HSE06 gives a 2D slab of 4H-gallium selenide (1 layer) a calculated minimum direct band gap of 3.056 eV. As measured, GaSe (P63mc) has a band gap of 3.5 eV (film, 1 layer, 77 K, scanning tunnelling spectroscopy).
r²SCANh gives Nb$_{3}$Ta$_{3}$As$_{5}$P (space group Cm) a calculated VBM–CBM gap of 0.00 eV.
LDA+U gives a neutral Ba monovacancy in ordered BaZr$_{0.5}$Ti$_{0.5}$O$_{3}$ (space group Fm-3m) (30-atom cell) (remark: doubtful: the moment doesn't fit the electron count, so bands are partly filled on this k-mesh) a total magnetization of the cell of 0.833 μB and a largest local spin magnetic moment μ$_{spin}$ of 0.095 μB.
PBE+D3 predicts that a sheet of Janus SnSSe (space group P3m1) (1 layer) (remark: doubtful: it includes the strain energy of another functional's geometry) has an E$_{form}$ of -0.33 eV atom⁻¹.